compound; symmetry; case; functional; remark; result; measured
Ti2HfScN4; P2/m, No. 10; -; GGA-PBEsol; without LO-TO splitting; ω_max(Γ) 609 cm⁻¹; -
ScTaO4; Cmmm; -; GGA-PBEsol; -; atomic volume 11.8 Å³/atom; -
AgTiZr; I4mm, No. 107; uniaxial strain ∥ [100]: -2%; GGA-PBEsol; -; lowest q = 0 optical phonon frequency ν_opt (minus sign if imaginary) 123.5 cm⁻¹; -
BiBa2Sb2; Immm, No. 71; -; HSE06 hybrid DFT; -; theoretical energy gap 0.00 eV; -
HgTe; F-43m, No. 216; uniaxial strain ∥ [110]: -0.5%; PBEsol+D3(BJ); -; "ΔE vs. the undeformed cell 0.090 meV atom⁻¹; σ (uniaxial, tension positive) -0.177 GPa"; -
Bi2Ca2Ba3O2; P-4m2, No. 115; -; HSE12s; -; theoretical energy gap 0.84 eV; -
AgYSe2; C2, No. 5; -; PET-OMAD-S (machine-learned potential); -; formation energy from the elements -1.20 eV atom⁻¹; -
Hf2ZrGa3Al6; Fmmm; -; GGA-PBEsol; -; lowest q = 0 optical phonon frequency ν_opt (minus sign if imaginary) 75.23 cm⁻¹; -
SnAuAs; R3m, No. 160; -; GGA-PBEsol; doubtful; "direction-averaged optical dielectric constant 13.04; mean long-wavelength refractive index 3.610"; -
WCaO4; P2/c, No. 13; -; GGA-PBEsol; without LO-TO splitting; ω_max(Γ) 896 cm⁻¹; WCaO4 (scheelite, I41/a): highest zone-centre phonon 912 cm⁻¹ (quoted from earlier observation)
Na2RbOCl; P4/mbm, No. 127; -; r2SCAN meta-GGA; -; theoretical energy gap 1.58 eV; -
SnPdCa2; P4/mmm, No. 123; -; PET-OMAD-S (machine-learned potential); -; formation energy from the elements -0.65 eV atom⁻¹; -
Hg2Cd3Te5; I-4m2, No. 119; -; GGA-PBEsol; -; lowest q = 0 optical phonon frequency ν_opt (minus sign if imaginary) 21.22 cm⁻¹; -
MgCdO2; R3m; -; GGA-PBEsol; without LO-TO splitting; ω_max(Γ) 551 cm⁻¹; -
Al3RhPd2; P-3m1, No. 164; -; GGA-PBEsol; -; "electronic density of states near the Fermi level (within about 0.4 eV) 0.445 states/eV per atom; modulus of rigidity (Hill average) 44.12 GPa; aggregate Young's modulus Y (VRH) 122.6 GPa; max. Γ phonon freq. (computed cell) 296.3 cm⁻¹; mixing energy relative to RhAl and PdAl in the Pm-3m structure 34.54 meV atom⁻¹; isotropic Poisson ratio (VRH) 0.389"; -
Ta2Zr2C3Si; Imm2, No. 44; -; BEEF-vdW; doubtful: it includes the strain energy of another functional's geometry; formation energy from the elements -0.41 eV atom⁻¹; -
scrutinyite-type SnO2; -; ε_biax = +2.4% in the (001) plane; r2SCAN meta-GGA; -; atomic volume 12.2 Å³/atom; unstrained SnO2 (P42/mnm): volume 11.91 Å³/atom (diffraction)
SnSc4O8; C2/m, No. 12; -; GGA-PBEsol; without LO-TO splitting; ω_max(Γ) 736 cm⁻¹; -
Al3YO6; R3, No. 146; -; HSE06 hybrid DFT; -; theoretical energy gap 6.93 eV; -
SrNa2S2; P-3m1, No. 164; -; GGA-PBEsol; -; atomic volume 24.2 Å³/atom; -
ZnVSrF6; P312, No. 149; -; WC; -; formation energy from the elements -2.98 eV atom⁻¹; -
InCrHf2; P4/mmm, No. 123; uniaxial strain ∥ [100]: +1.6%; r2SCAN meta-GGA; -; atomic volume 19.1 Å³/atom; -
Cu3PS4; P-43m; -; PET-MAD-S 1.6 (machine-learned potential); without LO-TO splitting; ω_max(Γ) 439 cm⁻¹; Cu3PS4 (Pmn21): highest zone-centre phonon 539 cm⁻¹ (298 K, A' mode, IR and Raman)
RbKS5; Cm; on the lattice of RbKSe5; EV93; -; theoretical Eg^dir 1.501 eV; -
Rb2AgAsF6; Fm-3m; -; r2SCAN meta-GGA; -; "crystallographic density Dx 4.458 g cm⁻³; nearest-neighbor distance averaged over all atoms 2.299 angstrom; cell parameter a 8.865 angstrom; average distance from the Ag site to its 6 nearest neighbors 2.386 angstrom"; -
AlGaIn2O6; P-6m2, No. 187; pressure: 10 GPa; GGA-PBEsol; -; atomic volume 10.7 Å³/atom; -
BaGeAs2O8; C2/m, No. 12; -; GGA-PBEsol; -; formation energy from the elements -1.80 eV atom⁻¹; -
SnCu4In; F-43m, No. 216; -; HSE06 hybrid DFT; -; lowest q = 0 optical phonon frequency ν_opt (minus sign if imaginary) 61.07 cm⁻¹; -
Ti2Sr2Ba2Se5S3; P1, No. 1; -; MACE-MPA-0 (machine-learned potential); -; atomic volume 30.8 Å³/atom; -
Al5InAsSb5; P3m1, No. 156; -; PET-OMat-S+D3(BJ) (machine-learned potential); without LO-TO splitting; ω_max(Γ) 360 cm⁻¹; -
BaCu2Si; Pmmn; -; GGA-PBEsol; -; atomic volume 20.4 Å³/atom; -
K3Na2Br5; C2/m, No. 12; fixed Na2Tl3Br5 cell; GW (G₀W₀@r²SCAN); -; theoretical energy gap 6.85 eV; -